First-principles data

formula  symmetry  case  theory  remark  result  measured
GaAlP2  P3m1  at 10 GPa  r2SCAN meta-GGA  -  volume 18.8 Å³ per atom  -
Ga2PAs  Pmn21  +2% biaxial strain in the (001) plane, other dimensions held  DFT (PBEsol)  -  calculated smallest direct gap 0.726 eV  GaP0.5As0.5 (alloy, F-43m): smallest direct gap = 2.04 eV (polycrystal, 1e+17 carriers per cm³, 300 K, electroreflectance)
LiZn  R-3m  at 1.5 GPa  DFT (PBEsol)  -  volume 13.9 Å³ per atom  LiZn (Fd-3m) at ambient pressure: volume = 15.14 Å³/atom (diffraction)
In3AlP2As2  Cm  (100) plane strained biaxially by +1.5%  DFT (PBEsol)  -  longest distance from In to its first shell of neighbours 2.643 Å; strain normal to the (100) plane -0.887 %  -
cobalt  Fm-3m  FM  DFT (PBEsol)  -  net moment 1.67 μB per atom  Co (fcc, Fm-3m): saturation moment per atom = 1.7 μB (approximate value)
In2PSb  R3m  -  PET-OMat-S (machine-learned potential)  -  shear modulus (Hill average) 20.60 GPa; Young's modulus (Hill average) 53.37 GPa; elastic constant C11 75.08 GPa; elastic constant C12 27.55 GPa; elastic constant C13 24.90 GPa; elastic constant C33 86.53 GPa  -
FePd4  R-3m  -  MACE-MPA-0 (machine-learned potential)  -  energy of formation -0.05 eV per atom  -
Re2AgAl  P4/mmm  -  DFT (PBEsol)  -  density of states within about 0.2 eV of the Fermi level 0.853 states/eV per atom; mean Fermi velocity 4.362 10⁵ m/s  -
IrNi3GeSi3  Pm  -  r2SCAN meta-GGA  -  volume 12.9 Å³ per atom  -
ZrGeO4  P321  at 0.5 GPa  HSE06@PBE  -  calculated band gap 5.84 eV  -
GeCO4  P2_1  -  DFT (PBEsol)  -  density 4.019 g/cm³; mean distance to the nearest neighbour 1.513 Å; lattice constant a 4.626 Å; lattice constant b 4.049 Å; lattice constant c 6.558 Å; β of the conventional cell 90.09 °  -
cubic lead titanate  Pm-3m  initial space group: Pm-3m  DFT (PBE)  -  calculated smallest direct gap 1.619 eV  -
ZrNbP  Pnma  -2.4% biaxial strain in the (001) plane  DFT (PBEsol)  -  density of states within about 0.4 eV of the Fermi level 0.427 states/eV per atom; energy relative to the unstrained cell 25.30 meV/atom; mean in-plane stress, positive in tension -10.37 GPa  -
SiGe  Pnma  +1% uniaxial strain parallel to [010]  DFT (PBE)  -  calculated band gap 0.21 eV  Si0.5Ge0.5 (alloy, amorphous): optical gap = 1.45 eV (film, hydrogenated a-Si,Ge:H, about 50 at.% Ge, glow discharge, Tauc plot)
AuTe2I  Pmma  -2.4% strain along the [010] axis, no transverse cell relaxation  r2SCAN meta-GGA  -  energy relative to the unstrained cell 5.415 meV/atom; uniaxial stress, positive in tension -2.322 GPa  -
In6P5As  C222  (001) plane strained biaxially by +2.4%  DFT (PBEsol)  -  volume 26.4 Å³ per atom  -
Cd2SSe  P3m1  (11-20) plane strained biaxially by +1.5%  DFT (PBEsol)  -  strain normal to the (11-20) plane -1.624 %  -
lisitsynite (KBSi2O6)  -  -  r2SCAN+D3(BJ)-ATM  -  mean electron mass 0.52 electron masses  -
In5Al2N7  C2  (001) plane strained biaxially by +1.6%  rev-vdW-DF2  -  calculated band gap 0.46 eV  -
MoSSe  P-3m1  P-3m1-ordered, unlike-pair fraction 25%  DFT-LDA  doubtful: it includes the strain energy of another functional's geometry  energy relative to the P-6m2 order with 30% unlike pairs -2.957 meV/atom  -
rock-salt tantalum carbide  Fm-3m  -  r2SCAN meta-GGA  -  density of states within about 0.2 eV of the Fermi level 0.300 states/eV per atom; mean Fermi velocity 9.977 10⁵ m/s  -
PdNi  P-6m2  -  DFT-LDA  -  net moment 0.51 μB per atom  -
AgBS2  I-42d  -  DFT (PBE)  -  mean electron mass 0.38 electron masses  -
CaCo2O4  Pmmn  -  r2SCAN meta-GGA  doubtful  hole mass (harmonic mean over directions) 3.982 m_e  -